{"formula": "CdHgAsCl", "sg": "P3m1", "case": "at 1.5 GPa", "xc": "DFT-PBE", "computed band-gap energy [eV]": 0.00}
{"formula": "Sr₂PtSeO₆", "sg": "I4/m", "xc": "MS2", "computed Eg (direct) [eV]": 0.405}
{"formula": "Al₄As₃Sb", "sg": "R3m", "case": "+2.4% biaxial strain in the (10-10) plane", "xc": "DFT-PBEsol", "remark": "doubtful", "me* [m_e]": 0.09}
{"formula": "rock salt HfC", "xc": "DFT-r2SCAN", "computed band-gap energy [eV]": 0.00}
{"formula": "Co3AsO7", "sg": "R3m", "xc": "PBE+U", "cell volume per atom [Å³ per atom]": 11.9}
{"formula": "NaBiS₂", "sg": "R3̄m", "case": "+2.25% biaxial strain in the (0001) plane", "xc": "MACE-MPA-0 (machine-learned potential)", "cell volume per atom [Å³ per atom]": 25.2}
{"formula": "Cd₆S₅Se", "sg": "P3m1", "xc": "PW91", "me* [m_e]": 0.11}
{"formula": "Hf₃Ti₅Si₈", "sg": "Pm", "case": "+0.5% biaxial strain in the (001) plane", "xc": "DFT-PBE", "longest Ti–X distance (X = first-shell neighbor) [angstrom]": 2.820, "strain perpendicular to the (001) plane [%]": -0.260}
{"formula": "Sr₂Hg₄CdTl", "sg": "R3̄m", "xc": "PET-OMAD-S (machine-learned potential)", "formation energy per atom [eV/atom]": -0.43}
{"formula": "Hf3ZrS5Se3", "sg": "Cm", "case": "-0.5% biaxial strain in the (100) plane", "xc": "PET-OMat-S+D3(BJ) (machine-learned potential)", "strain energy [meV atom⁻¹]": 0.589, "average in-plane normal stress (+ tensile, − compressive) [GPa]": -0.802}
{"formula": "CaMg2AsBi", "sg": "P3m1", "xc": "PET-OMAD-S (machine-learned potential)", "remark": "without LO-TO splitting", "maximum zone-center phonon frequency (no LO-TO splitting) [cm⁻¹]": 253}
{"formula": "Re2SSe3", "sg": "P-6m2", "xc": "DFT-PBE", "density of electronic states g(E) within roughly 0.4 eV on either side of the Fermi level [states/eV per atom]": 0.681}
{"formula": "Ta₃Nb₄N₇", "sg": "C2/m", "xc": "PET-OMAD-S (machine-learned potential)", "wavenumber of the lowest-lying optical phonon at the Brillouin zone centre (negative if imaginary) [cm⁻¹]": -83.95}
{"formula": "Mg₂TiSiO₆", "sg": "Cm", "case": "on the lattice of Mg2SiGeO6", "xc": "DFT-r2SCAN", "⟨dNN⟩ [angstrom]": 1.765, "Ti-site bond length averaged over the 4 nearest neighbours [angstrom]": 1.796}
{"formula": "LaYRu4Sb4", "sg": "C2/m", "xc": "DFT-PBE", "unit-cell parameter a [angstrom]": 11.93, "b [angstrom]": 4.437, "cell length c [angstrom]": 8.868, "density ρ [g/cc]": 8.532, "⟨dNN⟩ [angstrom]": 2.746, "angle between the a and c axes of the conventional cell [deg]": 111.8}
{"formula": "Ga₆PAs₅", "sg": "P3m1", "xc": "HSE06@PBE", "computed Eg (direct) [eV]": 1.665}
{"formula": "CuTe₂Cl", "sg": "P2₁/c", "xc": "DFT (LDA)", "me* [m_e]": 0.59}
{"formula": "Cu2Sb-type Fe₂As", "xc": "DFT-PBEsol", "net magnetization [μB/atom]": 1.10}
{"formula": "Ba₂Cu₂CS", "sg": "P6̄m2", "xc": "WC", "remark": "doubtful: it includes the strain energy of another functional's geometry", "formation energy per atom [eV/atom]": -0.18}
{"formula": "Hf₄S₅Te₃", "sg": "Pm", "case": "+3% uniaxial strain along [010]", "xc": "PBE+D3(BJ)", "longest Hf–X distance (X = first-shell neighbor) [angstrom]": 2.876, "avg. transverse strain εT [%]": -0.559}
{"formula": "TiNiSi₂", "sg": "P4/mmm", "case": "+1.5% biaxial strain in the (110) plane", "xc": "DFT-PBEsol", "cell volume per atom [Å³ per atom]": 12.7}
{"formula": "Ca₂SbI", "sg": "P3m1", "xc": "PET-OMat-S (machine-learned potential)", "wavenumber of the lowest-lying optical phonon at the Brillouin zone centre (negative if imaginary) [cm⁻¹]": 44.53}
{"formula": "Sn₂GeMgO₄", "case": "two-dimensional crystal, -0.8% uniaxial strain along a shortest lattice vector", "xc": "DFT-PBEsol", "computed band-gap energy [eV]": 2.48}
{"formula": "Sc4YN5", "sg": "I4/mmm", "xc": "PET-OMAD-S (machine-learned potential)", "formation energy per atom [eV/atom]": -2.01}
{"formula": "Ba₂FeNbO₆", "sg": "P4/mmm", "xc": "DFT-PBE", "density of electronic states g(E) within roughly 0.2 eV on either side of the Fermi level [states/eV per atom]": 0.242, "spin polarization P close to the Fermi level [%]": -52.02, "largest atomic spin magnetic moment [Bohr magnetons]": 3.566}
{"formula": "LiMg", "sg": "P-6m2", "xc": "PET-OMat-S (machine-learned potential)", "cell volume per atom [Å³ per atom]": 21.1}
{"formula": "W₃MoSi₈", "sg": "P2/m", "xc": "DFT-r2SCAN", "shortest center-to-vertex distance in the Mo coordination polyhedron [angstrom]": 2.607, "longest Mo–X distance (X = first-shell neighbor) [angstrom]": 2.615}
{"formula": "W2Sn2S5Se3", "sg": "Cm", "xc": "revTPSS", "remark": "doubtful: it includes the strain energy of another functional's geometry", "formation energy per atom [eV/atom]": -0.35}
{"formula": "ZnAl₂Se₄", "sg": "C2", "xc": "PET-OMAD-S (machine-learned potential)", "cell volume per atom [Å³ per atom]": 23.5, "measured": "ZnAl2Se4 (I-4): volume 23.58 Å³/atom (diffraction)"}
{"formula": "Ba₂SbF", "sg": "P4/mmm", "xc": "SevenNet-0 (machine-learned potential)", "formation energy per atom [eV/atom]": -2.06}
{"formula": "TiV₃O₆", "sg": "R3", "xc": "DFT-PBE", "net magnetization [μB/atom]": 0.13}
{"formula": "HfTiS4", "case": "sheet", "xc": "DFT-PBE", "computed Eg (direct) [eV]": 0.479}